Computed values

hexagonal AuYGe (space group P63mc) | BEEF-vdW | sound velocity, longitudinal: 3.94 km s⁻¹ | transverse sound velocity vt: 2.15 km s⁻¹ | θ_Debye: 256 K; vs expt.: Debye temperature 289 K (calorimetric, T^3 term of the low-temperature specific heat)
GdC2 (space group I4/mmm) | r2SCAN+D4 | cell volume per atom: 14.3 Å3/atom
hexagonal Lu5Ge3 (space group P63/mcm) | DFT-PBE | cell volume per atom: 23.2 Å3/atom
α-BiBO | HSE06, corrected for spin-orbit coupling | calculated Eg: 4.93 eV; vs expt.: band gap 4.55 eV (single crystal)
HoPO4 (space group I41/amd) | revPBE+D3 (remark: the highest of several in any direction) | Γ-point LO phonon wavenumber: 1155 cm^-1
W5Si3-type Cr5Si3 | revPBE | enthalpy of formation: -0.28 eV per atom; vs expt.: formation enthalpy -64 kcal/mol (298 K)
orthorhombic VPbO3Cl (space group Pnma) | HSEsol | lattice constant a: 10.130 Å | unit cell dimension b: 5.214 Å | lattice constant c: 7.136 Å; vs expt.: a = 10.022, b = 5.288, c = 7.171 Å (single crystal, 153 K, single-crystal X-ray diffraction, on the paper's own axes)
AlB2-type manganese diboride | MACE-MPA-0 (a learned potential that was trained on PBE), at its own relaxed structure and not DFT's | enthalpy of formation: -0.31 eV per atom; vs expt.: formation enthalpy -94.2 kJ/mol, or -0.325 eV/atom (298 K)
hardystonite (ZnCa2Si2O7) | DFT-PBE | ε∞: 3.04
Ag2Nb(S2)(P2S6) (space group Pnma), on the r2SCAN structure | HSE06 with spin-orbit coupling | calculated Eg: 2.64 eV
hexagonal Re2C (space group P63/mmc) | r2SCAN+rVV10 | cell volume per atom: 11.4 Å3/atom
orthorhombic Cs2CuCl4 (cesium tetrachlorocuprate(II)) (space group Pnma) | HSE06+D3 | stiffness matrix element C33: 27.1 GPa | stiffness matrix element C44: 0.8 GPa | stiffness matrix element C66: 4.5 GPa
KYbSiS4 (space group P21) | BLYP (remark: in its own antiferromagnetic order) | magnetization M: 0.00 μB per atom
Rb2CO3 (space group P21/c) | DFT-HSE06 | calculated smallest direct band-gap energy Eg,dir: 4.95 eV
rhombohedral antimony tritelluride | DFT-PBE | enthalpy of formation: -0.12 eV per atom; vs expt.: formation enthalpy -56.5 kJ/mol (rhombohedral, 298 K)
cubic mercury(II) fluoride | DFT-r2SCAN | lattice constant a: 5.549 Å; vs expt.: a = 5.537 Å
half-Heusler hafnium nickel stannide | vdW-DF3-opt2 | cell volume per atom: 18.6 Å3/atom; vs expt.: volume 18.77 Å³/atom (diffraction)
tetragonal Tl6SI4 (space group P4/mnc), lattice parameters and atomic positions from r2SCAN+rVV10 | DFT-HSE06 | calculated Eg: 2.05 eV; vs expt.: band gap 2.04 eV (direct)
Ca2Ge (space group Pnma) | HSEsol | calculated Eg: 0.71 eV
AlB2-type uranium diboride, at the r2SCAN geometry | RPA | enthalpy of formation: -0.63 eV per atom; vs expt.: formation enthalpy -39.3 kcal/mol (298 K)
K2ReH9 (space group P-62m), on the r2SCAN structure | LC-ωPBE | calculated smallest direct band-gap energy Eg,dir: 11.91 eV
DyAs (space group Fm-3m) | HSE06+D3 (remark: 4f levels left out) | calculated Eg: 0.00 eV
fluorite-type strontium dichloride (space group Fm-3m) | MS2 | zone-center transverse-optic mode frequency ωTO: 142 cm^-1; vs expt.: zone-centre TO phonon 148 cm⁻¹ (fluorite, 298 K)
monoclinic Na2Zn3Se4O12 (space group C2/c) | DFT-r2SCAN | cell volume per atom: 14.2 Å3/atom; vs expt.: volume 14.16 Å³/atom (293 K, diffraction)
orthorhombic CoBaF4 (space group Cmc21) | DFT-PBEsol | ε∞: 3.27
zinc-blende aluminium antimonide | DFT-PBE | calculated Eg: 1.23 eV; vs expt.: band gap 1.68 eV (27 K)
Li (space group Im-3m) | optB88-vdW | lattice constant a: 3.424 Å; vs expt.: a = 3.49 Å (bcc)
orthorhombic Cu3SbSe3 (space group Pnma) | r2SCAN-L | enthalpy of formation: -0.16 eV per atom; vs expt.: formation enthalpy -164 kJ/mol (at 298 K, by electromotive force measurements)
monoclinic In2Ag2GeSe6 (space group Cc) | revPBE | enthalpy of formation: -0.35 eV per atom
CdTm2S4 thiospinel, at the r2SCAN geometry | PBE0 (remark: 4f levels left out) | calculated smallest direct band-gap energy Eg,dir: 2.82 eV; vs expt.: optical gap 2.4 eV (spinel, approximate, optical absorption)
gillespite I (FeBaSi4O10) | B3LYP (remark: in its own antiferromagnetic order) | magnetization M: 0.00 μB per atom
Ca2MgSi2O7 (space group P-421m) | vdW-DF-cx | incompressibility: 91 GPa; vs expt.: bulk modulus 93.5 GPa (powder, synchrotron X-ray diffraction)